DFT results

Crystal, Symmetry, System, Theory, Remark, Result, lab value
Ba₂CaAs₂, "P2₁/c, no. 14", -, HSE06 hybrid DFT, -, calculated minimum vertical gap between the valence and conduction bands 2.11 eV; calculated energy gap including spin-orbit interaction 2.09 eV, -
In2SiO4F2, Pnma, -, an optimally tuned hybrid with spin-orbit coupling, -, calculated energy band gap 5.8 eV, -
Ti₇Ta₂Pd₁₁, "P4mm, no. 99", without spin polarization, r2SCAN meta-GGA, -, heat of formation -0.5 eV atom⁻¹, -
NiVO₄, "C2/c, no. 15", -, r2SCAN+U, -, K0 92 GPa, -
BaSe3S4, P3, -, r2SCAN+rVV10, -, heat of formation -0.6 eV atom⁻¹, -
Sc₅C₂N₂(0001), "R3̄m, no. 166", -, r2SCAN+rVV10, -, surface energy σ 0.9 J/m^2, -
ordered Sr₂Mg₀.₅Zn₀.₅Pt₃F₁₈, "P1, no. 1", -, r2SCAN0, -, mass per unit volume 5.46 g/cm^3; ΔE vs. competing phases 30 meV atom⁻¹, -
manganese mononitride, "P4, no. 75", -, r2SCAN meta-GGA, -, calculated energy band gap 0.0 eV, -
Zn₂In₂S₅, "P3̄m1, no. 164", -, r2SCAN+rVV10, -, atomic volume 22 Å³ per atom, Zn2In2S5 (R3m): volume 22.00 Å³/atom (diffraction)
Na7Ba4CaMg4SiO4(PO4)7, P1, -, r2SCAN meta-GGA, -, modulus of elasticity in shear 52 GPa; Young's modulus 130 GPa, -
RbBaCaH₃S, "P4/nmm, no. 129", -, r2SCAN meta-GGA, -, net magnetic moment μ 0.0 Bohr magnetons per atom, -
Sc₅Hf₃(0001), "P6̄m2, no. 187", -, r2SCAN meta-GGA, "on the ScHf3 side of (0001), C next to Hf and Sc, H to Hf", r²SCAN barrier height Eb for dissociative chemisorption of gaseous CH₄ 0.33 eV; transition-state energy ETS for dissociative adsorption of CH₄ (r²SCAN) 0.33 eV; r2SCAN energy of CH₄ fragments coadsorbed on neighboring sites -1.53 eV, -
TlSbSi₂Se₆, "P1̄, no. 2", -, r2SCAN+rVV10, -, ΔE vs. competing phases 28 meV atom⁻¹, -
LaPd3Ga8, Pm-3m, -, r2SCAN meta-GGA, -, mass per unit volume 7.49 g/cm^3; ΔE vs. competing phases 233 meV atom⁻¹; cohesive energy 3.61 eV atom⁻¹; N(EF) 0.35 per eV per atom, -
BiB3O6, Pca21, -, r2SCAN meta-GGA, -, mass per unit volume 6.35 g/cm^3; ΔE vs. competing phases -18 meV atom⁻¹; cohesive energy 6.10 eV atom⁻¹, BiB3O6 (C2): density 4.896 g/cm³
2H-tantalum ditelluride, -, -, r2SCAN+rVV10, -, maximum local magnetic moment 0.45 Bohr magnetons; magnetisation μ0M 0.00 T; min(E_non-FM) − EFM -12 meV per magnetic atom, -
AlZr₃Ti₅WO₂₀, "P1̄, no. 2", -, r2SCANh, -, heat of formation -3.3 eV atom⁻¹, -
Cd₂ZnBeTe₄(001), "I4̄, no. 82", -, r2SCAN meta-GGA, -, surface energy σ 0.4 J/m^2, -
MoHg7As7P6, R3, (10-11) surface, r2SCAN meta-GGA, perhaps lowered by a distortion, surface energy σ 0.2 J/m^2, -
K₂Pt₈Ge, "Amm2, no. 38", -, GGA-PBEsol, -, atomic volume 19 Å³ per atom, -
Nb₂Co₂AlSb, "P4̄m2, no. 115", -, r2SCAN meta-GGA, -, modulus of elasticity in shear 95 GPa; Young's modulus 240 GPa, -
ordered Ga₀.₅Al₀.₅IrTe₄, "P2/m, no. 10", -, r2SCAN+rVV10, -, energy per unit area required to peel a layer from the bulk 37.3 meV/Å^2; exfoliation energy per unit area without the van der Waals term 19.4 meV/Å^2, -
Mg2Cu3Si, P63/mmc, -, r2SCAN meta-GGA, -, K0 110 GPa, -
LaNiRu(213), "Imma, no. 74", without spin polarization, GGA-PBEsol, -, surface energy σ 1.6 J/m^2, -
niobium oxide triiodide, "C2, no. 5", -, r2SCAN+rVV10, -, atomic volume 31 Å³ per atom, -
YTaN₂, "Pnma, no. 62", -, r2SCAN meta-GGA, -, heat of formation -1.6 eV atom⁻¹, -
CaMgCu₂Al₂, "Cmmm, no. 65", -, GGA-PBEsol, -, calculated energy band gap 0.0 eV, -
W4O13, P1, -, r2SCAN meta-GGA, -, calculated energy band gap 2.3 eV, -
Mo₂OsAs₇, "I4/mmm, no. 139", -, HSE06 hybrid DFT, -, calculated energy band gap 1.1 eV, -
Hf₈Ti₂₄CuC₂₀S₁₆(0001), "P3̄m1, no. 164", -, r2SCAN meta-GGA, -, r2SCAN-calculated hydrogen adsorption energy ΔE_H -0.13 eV; adsorption energy of OH calculated with the r²SCAN functional 0.90 eV; E_ads(H) − E_ads(OH) (r²SCAN) -1.03 eV, -
VNiB3, I41/amd, -, r2SCAN meta-GGA, -, K0 290 GPa, -
Cs₂NiO₂, "I4/mmm, no. 139", -, r2SCAN+rVV10, -, maximum local magnetic moment 1.26 Bohr magnetons; magnetisation μ0M 0.00 T; min(E_non-FM) − EFM -5 meV per magnetic atom, -